VPd2NiGe2 (P-4m2), (001) surface, 19.9 Å film; r2SCAN; DOS within ~0.2 eV of EF: 0.530 states/eV per atom; spin polarization near the Fermi level: -38.37 %; largest single-site spin moment (m_max): 1.874 μ_B
La3Ir2PtSn3 (P-62m, no. 189), (10-10)-oriented surface, 13.0 Å film; v2-sregTM; calculated E_gap: 0.00 eV
Y8C4Bi (C2/m, no. 12), (1 1 0)-oriented surface, 10.4 Å film; PBEsol; E_vac − EF: 2.78 eV
ThPbI5Br (Cc, no. 9), Ta_Th, 1 in 4; r2SCAN; total magnetic moment per cell: 1 μ_B; largest single-site spin moment (m_max): 0.570 μ_B
Pt3Sn (P63/mmc, no. 194), (0001)-oriented surface, 9.2 Å film; HSE06; calculated E_gap: 0.00 eV
Nb2Mo2CN3 (P2/m, no. 10); r2SCAN; ΔEf: -0.77 eV atom⁻¹
Zr2CoNiSb2 (I-42d), (110) surface, 6.4 Å film; r²SCAN+rVV10; surface energy γ: 1.67 J/m²
Sn2Si6C5Ge3 (Pm, no. 6), V_Si[0] (site 6 of 6), 32-atom cell; HISS; DOS within ~0.4 eV of EF: 0.094 states/eV per atom
orthorhombic calcium stannate, (1 0 0)-oriented surface, 11.4 Å film; LDA; IP: 6.56 eV; vs observed: CaSnO3 (Pnma): ionisation energy 8.305 eV (film, 12 nm, in situ UPS)
NiAgCu3 (Cm, no. 8); HSE06; DOS within ~0.4 eV of EF: 0.239 states/eV per atom; spin polarization near the Fermi level: -6.21 %; largest single-site spin moment (m_max): 1.116 μ_B
PtNi3 (R-3m), (11-20) surface, 3.9 Å film; LDA (remark: doubtful: it includes the strain energy of another functional's geometry); surface energy γ: 3.03 J/m²
Hf2TaSSe5 (P3m1, no. 156), V_Se[0] (site 5 of 5), 36-atom cell; HSE06+D3(BJ); DOS within ~0.4 eV of EF: 0.278 states/eV per atom
titanite-type CaAlSiO4F, Ge_Al, 1 in 6; r2SCAN; total magnetic moment per cell: 1 μ_B; largest single-site spin moment (m_max): 0.305 μ_B
Li2SrSe2 (P-3m1, no. 164); MACE-MPA-0 (machine-learned potential); Hill-averaged shear modulus GH: 26.10 GPa; aggregate Young's modulus Y (VRH): 63.67 GPa; C11: 71.77 GPa; C12: 18.79 GPa; C13: 21.84 GPa; C33: 72.19 GPa
K2NaSbCl6 (R3, no. 146); RS-DDH; calculated largest eigenvalue gap in the neighborhood of the Fermi level: 5.477 eV; calculated HOMO-LUMO energy gap ΔEHL: 5.477 eV
Hf3Zr2C3N2 (P1, no. 1), Hf_Zr[0] (site 1 of 2), 30-atom cell, from the pure elements; PBEsol; formation enthalpy: -0.06 eV
Y3PdAl3Si2 (P-62m), (10-10) surface, 11.8 Å film; r2SCAN; surface energy γ: 1.24 J/m²
Ta2SnO6 (C2/m, no. 12), (0 1 0)-oriented surface, 7.7 Å film; r2SCAN; CBM depth below vacuum: 2.87 eV
Cd2ZnS2Se (P3m1, no. 156), V_Cd[0] (next to 1 S and 3 Se), 24-atom cell, from the pure elements; SevenNet-l3i5 (machine-learned potential); formation enthalpy: 2.63 eV
La2AsTe (R-3m, no. 166), (10-10)-oriented surface, 11.4 Å film; PBEsol; calculated E_gap: 0.00 eV
BaGa3Al, (100) film, about 11 Å thick, with Sn for the outermost Al; HISS; calculated E_gap: 0.00 eV
Zn3SSeTe (Pm, no. 6); HSE06; calculated largest eigenvalue gap in the neighborhood of the Fermi level: 1.976 eV; calculated HOMO-LUMO energy gap ΔEHL: 1.976 eV
delafossite silver aluminate (R-3m, no. 166), Cr_Ag, 14.3% Cr; r2SCAN; a: 2.878 angstrom; unit cell dimension c: 18.32 angstrom; average distance from the impurity site to the 2 nearest atoms: 2.026 angstrom; ΔV_atom/V_atom: -0.461 %
B3NPAs (Cm, no. 8), (0 1 0)-oriented surface, 4.4 Å film; HSE06 (remark: doubtful: it includes the strain energy of another functional's geometry); surface energy γ: 0.88 J/m²